DFT results

At the Boltzmann equation in PET-MAD, on a structure that the potential relaxed and DFT didn't level, LaTa3S6 (space group P6_322) (temperature: 300) shows a mean lattice thermal conductivity κ_L at 300 K (BTE, machine learning potential) of 5.95 W/m-K, a directionally averaged lattice thermal conductivity κ_L of the isotopically pure crystal at 300 K from the phonon BTE with an ML potential of 6.10 W/m-K, an average phonon broadening relative to mode frequency at 300 K from the BTE with a machine-learning force field of 0.60 %, a relative coherence contribution to the lattice thermal conductivity at 300 K (BTE, machine-learned potential) of 2.07 %, a Γ_4ph/Γ_total of heat-carrying modes (300 K, BTE, ML potential) of 11.1 % and a phonon mean free path at which the normalized cumulative κ_L reaches 0.5 (BTE with an MLFF, T = 300 K) of 41.1 nm.

At the Boltzmann equation in PET-MAD, on a structure that the potential relaxed and DFT didn't level, TiAuGa (space group F-43m) (temperature: 300) shows a mean lattice thermal conductivity κ_L at 300 K (BTE, machine learning potential) of 15.36 W/m-K, a MLIP-BTE lattice thermal conductivity κ_L in the best-conducting direction at 300 K of 15.36 W/m-K, a lattice thermal conductivity along the least conductive direction at 300 K (BTE, machine-learned potential) of 15.36 W/m-K, a ratio of maximum to minimum directional lattice thermal conductivity at 300 K from the Boltzmann transport equation with a machine learning interatomic potential of 1.00, a directionally averaged lattice thermal conductivity κ_L of the isotopically pure crystal at 300 K from the phonon BTE with an ML potential of 15.49 W/m-K and an average phonon broadening relative to mode frequency at 300 K from the BTE with a machine-learning force field of 1.00 %.

At the Boltzmann equation in PET-OMat, on a structure that the potential relaxed and DFT didn't level, CsNiO2 (space group C2/m) (temperature: 300) shows a mean lattice thermal conductivity κ_L at 300 K (BTE, machine learning potential) of 2.81 W/m-K, a MLIP-BTE lattice thermal conductivity κ_L in the best-conducting direction at 300 K of 7.05 W/m-K, a lattice thermal conductivity along the least conductive direction at 300 K (BTE, machine-learned potential) of 0.61 W/m-K, a ratio of maximum to minimum directional lattice thermal conductivity at 300 K from the Boltzmann transport equation with a machine learning interatomic potential of 11.56, a directionally averaged lattice thermal conductivity κ_L of the isotopically pure crystal at 300 K from the phonon BTE with an ML potential of 3.06 W/m-K and an average phonon broadening relative to mode frequency at 300 K from the BTE with a machine-learning force field of 7.75 %.

According to Boltzmann equation in PET-MAD, on a structure that the potential relaxed and DFT didn't, MgCo2O4 (space group Fd-3m) (temperature: 300) has a mean lattice thermal conductivity κ_L at 300 K (BTE, machine learning potential) of 73.32 W/m-K, a MLIP-BTE lattice thermal conductivity κ_L in the best-conducting direction at 300 K of 73.32 W/m-K, a lattice thermal conductivity along the least conductive direction at 300 K (BTE, machine-learned potential) of 73.32 W/m-K, a ratio of maximum to minimum directional lattice thermal conductivity at 300 K from the Boltzmann transport equation with a machine learning interatomic potential of 1.00, a directionally averaged lattice thermal conductivity κ_L of the isotopically pure crystal at 300 K from the phonon BTE with an ML potential of 74.20 W/m-K and an average phonon broadening relative to mode frequency at 300 K from the BTE with a machine-learning force field of 0.39 %.

At the Boltzmann equation in PET-MAD, on a structure that the potential relaxed and DFT didn't level, Sc2HfO5 (space group Cmcm) (temperature: 300, grain: 20) shows a mean lattice thermal conductivity κ_L at 300 K (BTE, machine learning potential) of 11.52 W/m-K, a MLIP-BTE lattice thermal conductivity κ_L in the best-conducting direction at 300 K of 14.72 W/m-K, a lattice thermal conductivity along the least conductive direction at 300 K (BTE, machine-learned potential) of 8.25 W/m-K, a ratio of maximum to minimum directional lattice thermal conductivity at 300 K from the Boltzmann transport equation with a machine learning interatomic potential of 1.78, a directionally averaged lattice thermal conductivity κ_L of the isotopically pure crystal at 300 K from the phonon BTE with an ML potential of 11.55 W/m-K and an average phonon broadening relative to mode frequency at 300 K from the BTE with a machine-learning force field of 1.61 %.

According to Boltzmann equation in PET-MAD, on a structure that the potential relaxed and DFT didn't, YBO3 (space group Cmcm) (temperature: 300) has a mean lattice thermal conductivity κ_L at 300 K (BTE, machine learning potential) of 7.10 W/m-K, a MLIP-BTE lattice thermal conductivity κ_L in the best-conducting direction at 300 K of 8.41 W/m-K, a lattice thermal conductivity along the least conductive direction at 300 K (BTE, machine-learned potential) of 6.08 W/m-K, a ratio of maximum to minimum directional lattice thermal conductivity at 300 K from the Boltzmann transport equation with a machine learning interatomic potential of 1.38, a directionally averaged lattice thermal conductivity κ_L of the isotopically pure crystal at 300 K from the phonon BTE with an ML potential of 7.13 W/m-K and an average phonon broadening relative to mode frequency at 300 K from the BTE with a machine-learning force field of 1.60 %.

At the Boltzmann equation in PET-MAD, on a structure that the potential relaxed and DFT didn't level, La2Se3O10 (space group C2/c) (temperature: 300) shows a mean lattice thermal conductivity κ_L at 300 K (BTE, machine learning potential) of 0.88 W/m-K, a MLIP-BTE lattice thermal conductivity κ_L in the best-conducting direction at 300 K of 1.04 W/m-K, a lattice thermal conductivity along the least conductive direction at 300 K (BTE, machine-learned potential) of 0.68 W/m-K, a ratio of maximum to minimum directional lattice thermal conductivity at 300 K from the Boltzmann transport equation with a machine learning interatomic potential of 1.54, a directionally averaged lattice thermal conductivity κ_L of the isotopically pure crystal at 300 K from the phonon BTE with an ML potential of 0.88 W/m-K and an average phonon broadening relative to mode frequency at 300 K from the BTE with a machine-learning force field of 4.91 %.

According to Boltzmann equation in PET-MAD, on a structure that the potential relaxed and DFT didn't, ZnAl3ZrN5 (space group P3m1) (temperature: 300) has a mean lattice thermal conductivity κ_L at 300 K (BTE, machine learning potential) of 30.16 W/m-K, a MLIP-BTE lattice thermal conductivity κ_L in the best-conducting direction at 300 K of 39.48 W/m-K, a lattice thermal conductivity along the least conductive direction at 300 K (BTE, machine-learned potential) of 11.52 W/m-K, a ratio of maximum to minimum directional lattice thermal conductivity at 300 K from the Boltzmann transport equation with a machine learning interatomic potential of 3.43, a directionally averaged lattice thermal conductivity κ_L of the isotopically pure crystal at 300 K from the phonon BTE with an ML potential of 30.99 W/m-K and an average phonon broadening relative to mode frequency at 300 K from the BTE with a machine-learning force field of 1.11 %.

At the Boltzmann equation in PET-MAD, on a structure that the potential relaxed and DFT didn't level, AgCdZnInS4 (space group I-4) (temperature: 300) shows a mean lattice thermal conductivity κ_L at 300 K (BTE, machine learning potential) of 1.68 W/m-K, a MLIP-BTE lattice thermal conductivity κ_L in the best-conducting direction at 300 K of 1.80 W/m-K, a lattice thermal conductivity along the least conductive direction at 300 K (BTE, machine-learned potential) of 1.45 W/m-K, a ratio of maximum to minimum directional lattice thermal conductivity at 300 K from the Boltzmann transport equation with a machine learning interatomic potential of 1.24, a directionally averaged lattice thermal conductivity κ_L of the isotopically pure crystal at 300 K from the phonon BTE with an ML potential of 1.69 W/m-K and an average phonon broadening relative to mode frequency at 300 K from the BTE with a machine-learning force field of 2.41 %.

According to Boltzmann equation in PET-MAD, on a structure that the potential relaxed and DFT didn't, LaZnSbO (space group P4/nmm) (temperature: 300) has a mean lattice thermal conductivity κ_L at 300 K (BTE, machine learning potential) of 2.87 W/m-K, a MLIP-BTE lattice thermal conductivity κ_L in the best-conducting direction at 300 K of 3.72 W/m-K, a lattice thermal conductivity along the least conductive direction at 300 K (BTE, machine-learned potential) of 1.15 W/m-K, a ratio of maximum to minimum directional lattice thermal conductivity at 300 K from the Boltzmann transport equation with a machine learning interatomic potential of 3.23, a directionally averaged lattice thermal conductivity κ_L of the isotopically pure crystal at 300 K from the phonon BTE with an ML potential of 2.88 W/m-K and an average phonon broadening relative to mode frequency at 300 K from the BTE with a machine-learning force field of 2.87 %.

According to Boltzmann equation in PET-MAD, on a structure that the potential relaxed and DFT didn't, Zr4Ni5Sn4 (space group P63mc) (temperature: 300) has a mean lattice thermal conductivity κ_L at 300 K (BTE, machine learning potential) of 1.54 W/m-K, a MLIP-BTE lattice thermal conductivity κ_L in the best-conducting direction at 300 K of 1.61 W/m-K, a lattice thermal conductivity along the least conductive direction at 300 K (BTE, machine-learned potential) of 1.50 W/m-K, a ratio of maximum to minimum directional lattice thermal conductivity at 300 K from the Boltzmann transport equation with a machine learning interatomic potential of 1.07, a directionally averaged lattice thermal conductivity κ_L of the isotopically pure crystal at 300 K from the phonon BTE with an ML potential of 1.56 W/m-K and an average phonon broadening relative to mode frequency at 300 K from the BTE with a machine-learning force field of 2.56 %.

At the Boltzmann equation in PET-MAD, on a structure that the potential relaxed and DFT didn't level, Bi6TeO12 (space group R-3) (temperature: 300) shows a mean lattice thermal conductivity κ_L at 300 K (BTE, machine learning potential) of 2.08 W/m-K, a MLIP-BTE lattice thermal conductivity κ_L in the best-conducting direction at 300 K of 3.14 W/m-K, a directionally averaged lattice thermal conductivity κ_L of the isotopically pure crystal at 300 K from the phonon BTE with an ML potential of 2.08 W/m-K, an average phonon broadening relative to mode frequency at 300 K from the BTE with a machine-learning force field of 3.70 %, a relative coherence contribution to the lattice thermal conductivity at 300 K (BTE, machine-learned potential) of 18.00 % and a Γ_4ph/Γ_total of heat-carrying modes (300 K, BTE, ML potential) of 8.0 %.

According to Boltzmann equation in PET-MAD, on a structure that the potential relaxed and DFT didn't, ZnSnP2 (space group P-4m2) (temperature: 300, grain: 20) has a mean lattice thermal conductivity κ_L at 300 K (BTE, machine learning potential) of 43.86 W/m-K, a MLIP-BTE lattice thermal conductivity κ_L in the best-conducting direction at 300 K of 45.16 W/m-K, a lattice thermal conductivity along the least conductive direction at 300 K (BTE, machine-learned potential) of 41.24 W/m-K, a ratio of maximum to minimum directional lattice thermal conductivity at 300 K from the Boltzmann transport equation with a machine learning interatomic potential of 1.10, a directionally averaged lattice thermal conductivity κ_L of the isotopically pure crystal at 300 K from the phonon BTE with an ML potential of 51.79 W/m-K and an average phonon broadening relative to mode frequency at 300 K from the BTE with a machine-learning force field of 0.44 %. Measurements on ZnSnP2 (I-42d) find a thermal conductivity of 4.2 W/(m K) (polycrystal, 300 K, flash thermal diffusivity).

At the Boltzmann equation in PET-MAD, on a structure that the potential relaxed and DFT didn't level, Cu3TaSe4 (space group P-43m) (temperature: 300) shows a mean lattice thermal conductivity κ_L at 300 K (BTE, machine learning potential) of 5.89 W/m-K, a MLIP-BTE lattice thermal conductivity κ_L in the best-conducting direction at 300 K of 5.89 W/m-K, a lattice thermal conductivity along the least conductive direction at 300 K (BTE, machine-learned potential) of 5.89 W/m-K, a ratio of maximum to minimum directional lattice thermal conductivity at 300 K from the Boltzmann transport equation with a machine learning interatomic potential of 1.00, a directionally averaged lattice thermal conductivity κ_L of the isotopically pure crystal at 300 K from the phonon BTE with an ML potential of 5.94 W/m-K and an average phonon broadening relative to mode frequency at 300 K from the BTE with a machine-learning force field of 2.60 %.

According to Boltzmann equation in PET-OMat, on a structure that the potential relaxed and DFT didn't, Sm3O3(PO4) (space group C2/m) (temperature: 300) has a mean lattice thermal conductivity κ_L at 300 K (BTE, machine learning potential) of 2.37 W/m-K, a MLIP-BTE lattice thermal conductivity κ_L in the best-conducting direction at 300 K of 2.75 W/m-K, a lattice thermal conductivity along the least conductive direction at 300 K (BTE, machine-learned potential) of 1.70 W/m-K, a ratio of maximum to minimum directional lattice thermal conductivity at 300 K from the Boltzmann transport equation with a machine learning interatomic potential of 1.62, a directionally averaged lattice thermal conductivity κ_L of the isotopically pure crystal at 300 K from the phonon BTE with an ML potential of 2.38 W/m-K and an average phonon broadening relative to mode frequency at 300 K from the BTE with a machine-learning force field of 1.89 %.

At the Boltzmann equation in PET-MAD, on a structure that the potential relaxed and DFT didn't level, HfTiNiPtSn2 (space group P3m1) (temperature: 300) shows a mean lattice thermal conductivity κ_L at 300 K (BTE, machine learning potential) of 7.14 W/m-K, a MLIP-BTE lattice thermal conductivity κ_L in the best-conducting direction at 300 K of 8.14 W/m-K, a lattice thermal conductivity along the least conductive direction at 300 K (BTE, machine-learned potential) of 5.15 W/m-K, a ratio of maximum to minimum directional lattice thermal conductivity at 300 K from the Boltzmann transport equation with a machine learning interatomic potential of 1.58, a directionally averaged lattice thermal conductivity κ_L of the isotopically pure crystal at 300 K from the phonon BTE with an ML potential of 7.26 W/m-K and an average phonon broadening relative to mode frequency at 300 K from the BTE with a machine-learning force field of 0.58 %.

According to Boltzmann equation in PET-MAD, on a structure that the potential relaxed and DFT didn't, TiSn3O8 (space group Immm) (temperature: 300) has a mean lattice thermal conductivity κ_L at 300 K (BTE, machine learning potential) of 21.17 W/m-K, a MLIP-BTE lattice thermal conductivity κ_L in the best-conducting direction at 300 K of 27.45 W/m-K, a lattice thermal conductivity along the least conductive direction at 300 K (BTE, machine-learned potential) of 16.15 W/m-K, a ratio of maximum to minimum directional lattice thermal conductivity at 300 K from the Boltzmann transport equation with a machine learning interatomic potential of 1.70, a directionally averaged lattice thermal conductivity κ_L of the isotopically pure crystal at 300 K from the phonon BTE with an ML potential of 21.76 W/m-K and an average phonon broadening relative to mode frequency at 300 K from the BTE with a machine-learning force field of 1.30 %.

According to Boltzmann equation in PET-MAD, on a structure that the potential relaxed and DFT didn't, ordered Mg0.5Zn0.5S (space group P-4m2) (temperature: 300, grain: 20) has a mean lattice thermal conductivity κ_L at 300 K (BTE, machine learning potential) of 20.80 W/m-K, a MLIP-BTE lattice thermal conductivity κ_L in the best-conducting direction at 300 K of 22.58 W/m-K, a lattice thermal conductivity along the least conductive direction at 300 K (BTE, machine-learned potential) of 17.25 W/m-K, a ratio of maximum to minimum directional lattice thermal conductivity at 300 K from the Boltzmann transport equation with a machine learning interatomic potential of 1.31, a directionally averaged lattice thermal conductivity κ_L of the isotopically pure crystal at 300 K from the phonon BTE with an ML potential of 22.05 W/m-K and an average phonon broadening relative to mode frequency at 300 K from the BTE with a machine-learning force field of 0.83 %.

At the Boltzmann equation in PET-MAD, on a structure that the potential relaxed and DFT didn't level, MgRuSe4 (space group P2_1/c) (temperature: 300) shows a mean lattice thermal conductivity κ_L at 300 K (BTE, machine learning potential) of 7.08 W/m-K, a MLIP-BTE lattice thermal conductivity κ_L in the best-conducting direction at 300 K of 7.49 W/m-K, a lattice thermal conductivity along the least conductive direction at 300 K (BTE, machine-learned potential) of 6.30 W/m-K, a ratio of maximum to minimum directional lattice thermal conductivity at 300 K from the Boltzmann transport equation with a machine learning interatomic potential of 1.19, a directionally averaged lattice thermal conductivity κ_L of the isotopically pure crystal at 300 K from the phonon BTE with an ML potential of 7.43 W/m-K and an average phonon broadening relative to mode frequency at 300 K from the BTE with a machine-learning force field of 0.82 %.

According to Boltzmann equation in PET-MAD, on a structure that the potential relaxed and DFT didn't, corundum-type Mg4Ta2O9 (temperature: 300) has a mean lattice thermal conductivity κ_L at 300 K (BTE, machine learning potential) of 7.08 W/m-K, a MLIP-BTE lattice thermal conductivity κ_L in the best-conducting direction at 300 K of 7.86 W/m-K, a lattice thermal conductivity along the least conductive direction at 300 K (BTE, machine-learned potential) of 6.68 W/m-K, a ratio of maximum to minimum directional lattice thermal conductivity at 300 K from the Boltzmann transport equation with a machine learning interatomic potential of 1.18, a directionally averaged lattice thermal conductivity κ_L of the isotopically pure crystal at 300 K from the phonon BTE with an ML potential of 7.16 W/m-K and an average phonon broadening relative to mode frequency at 300 K from the BTE with a machine-learning force field of 1.62 %.

According to Boltzmann equation in PET-MAD, on a structure that the potential relaxed and DFT didn't, CdSbP (space group P41212) (temperature: 300) has a mean lattice thermal conductivity κ_L at 300 K (BTE, machine learning potential) of 2.95 W/m-K, a MLIP-BTE lattice thermal conductivity κ_L in the best-conducting direction at 300 K of 3.06 W/m-K, a lattice thermal conductivity along the least conductive direction at 300 K (BTE, machine-learned potential) of 2.72 W/m-K, a ratio of maximum to minimum directional lattice thermal conductivity at 300 K from the Boltzmann transport equation with a machine learning interatomic potential of 1.12, a directionally averaged lattice thermal conductivity κ_L of the isotopically pure crystal at 300 K from the phonon BTE with an ML potential of 2.98 W/m-K and an average phonon broadening relative to mode frequency at 300 K from the BTE with a machine-learning force field of 1.24 %.

According to Boltzmann equation in PET-MAD, on a structure that the potential relaxed and DFT didn't, zinc-blende CdS (temperature: 300) has a mean lattice thermal conductivity κ_L at 300 K (BTE, machine learning potential) of 13.81 W/m-K, a MLIP-BTE lattice thermal conductivity κ_L in the best-conducting direction at 300 K of 13.81 W/m-K, a lattice thermal conductivity along the least conductive direction at 300 K (BTE, machine-learned potential) of 13.81 W/m-K, a ratio of maximum to minimum directional lattice thermal conductivity at 300 K from the Boltzmann transport equation with a machine learning interatomic potential of 1.00, a directionally averaged lattice thermal conductivity κ_L of the isotopically pure crystal at 300 K from the phonon BTE with an ML potential of 14.50 W/m-K and an average phonon broadening relative to mode frequency at 300 K from the BTE with a machine-learning force field of 1.02 %. Experiment gives CdS (P63mc) a thermal conductivity of 20 W/(m K) (300 K, approximate).

According to Boltzmann equation in PET-MAD, on a structure that the potential relaxed and DFT didn't, Cs2Hg3NiO6 (space group R-3) (temperature: 300) has a mean lattice thermal conductivity κ_L at 300 K (BTE, machine learning potential) of 1.55 W/m-K, a MLIP-BTE lattice thermal conductivity κ_L in the best-conducting direction at 300 K of 2.33 W/m-K, a lattice thermal conductivity along the least conductive direction at 300 K (BTE, machine-learned potential) of 1.16 W/m-K, a ratio of maximum to minimum directional lattice thermal conductivity at 300 K from the Boltzmann transport equation with a machine learning interatomic potential of 2.01, a directionally averaged lattice thermal conductivity κ_L of the isotopically pure crystal at 300 K from the phonon BTE with an ML potential of 1.55 W/m-K and an average phonon broadening relative to mode frequency at 300 K from the BTE with a machine-learning force field of 2.59 %.

At the Boltzmann equation in PET-OMat, on a structure that the potential relaxed and DFT didn't level, Ni2GeO4 (space group Fd-3m) (temperature: 300) shows a mean lattice thermal conductivity κ_L at 300 K (BTE, machine learning potential) of 29.67 W/m-K, a MLIP-BTE lattice thermal conductivity κ_L in the best-conducting direction at 300 K of 29.67 W/m-K, a lattice thermal conductivity along the least conductive direction at 300 K (BTE, machine-learned potential) of 29.67 W/m-K, a ratio of maximum to minimum directional lattice thermal conductivity at 300 K from the Boltzmann transport equation with a machine learning interatomic potential of 1.00, a directionally averaged lattice thermal conductivity κ_L of the isotopically pure crystal at 300 K from the phonon BTE with an ML potential of 30.58 W/m-K and an average phonon broadening relative to mode frequency at 300 K from the BTE with a machine-learning force field of 1.03 %.